With r2SCAN+rVV10, we obtain for triclinic K₃OSb (P1̄, #2) a mass density of 2.84 g/cm³, a formation energy ΔE_cp relative to the most competing phases of 12 meV/atom and a cohesion energy of 2.76 eV/atom.
Calculations on rhombohedral BaN₄TaTiZr (R3m, #160) with r²SCAN yield a V/N of 12.7 Å3/atom.
With r²SCAN, we obtain for monoclinic Ge₄Li₁₀O₂₀SiSr₅ (C2, #5) a V/N of 11.8 Å3/atom.
Calculations on CdSnO3 (R3c) with HSE06 yield a magnetization M of 0.00 μ_B/atom.
Calculations on rhombohedral C₂LiS₂TaZr₂ (R3̄m, #166) with r²SCAN yield a V/N of 14.4 Å3/atom.
Calculations on the trigonal CuHf₃InPt₂Sn₂ (0001) surface (P3m1, #156) with r²SCAN yield a surface energy of 1.54 J m⁻².
Calculations on Ba3WO6 (P21/c) with r²SCAN yield a calculated direct band gap of 3.39 eV and a calculated E_gap with SO coupling of 3.25 eV.
With HSE06, we obtain for monoclinic Cu₂Ga₂S₃Se (C2, #5) a calculated direct band gap of 1.94 eV, a calculated E_gap with SO coupling of 1.93 eV, a mass density of 4.65 g/cm³ and a formation energy ΔE_cp relative to the most competing phases of 5 meV/atom. In the lab, CuGaS1.5Se0.5 (alloy, I-42d) shows a band gap of 2.29 eV (experimental value quoted from Samanta).
With r²SCAN, we obtain for the (0001) surface of Hf2SbN (P63/mmc) a surface energy of 1.03 J m⁻².
Calculations on tetragonal zinc beryllium telluride (ZnBeTe₂) (I4̄2d, #122) with r²SCAN yield a mass density of 5.37 g/cm³, a formation energy ΔE_cp relative to the most competing phases of 7 meV/atom and a cohesion energy of 2.96 eV/atom.
Calculations on ScB2C (P42/mbc) with r²SCAN yield an E_form of -0.65 eV/atom.
With r2SCAN+rVV10, we obtain for tetragonal cesium potassium gold bromide (Cs₄KAu₄Br) (P4/mmm, #123) an E_form of -0.65 eV/atom.
With r²SCAN, we obtain for triclinic scandium zirconium cobalt nitride (Sc₁₀Zr₂Co₄N) (P1̄, #2) (no spin) a V/N of 18.9 Å3/atom.
With r²SCAN, we obtain for the (102) surface of Ca3Mo2O9 (Pnma) (remark: perhaps lowered by a distortion) a surface energy of 0.48 J m⁻².
With r2SCAN+rVV10, we obtain for orthorhombic lead tin telluride (Pb₃SnTe₄) (Pmm2, #25) an E_form of -0.43 eV/atom.
With r2SCAN+rVV10, we obtain for tetragonal strontium oxide (SrO₂) (I4/mmm, #139) a mass density of 4.83 g/cm³, a formation energy ΔE_cp relative to the most competing phases of -113 meV/atom and a cohesion energy of 4.71 eV/atom. As measured, it has a density of 4.78 g/cm³.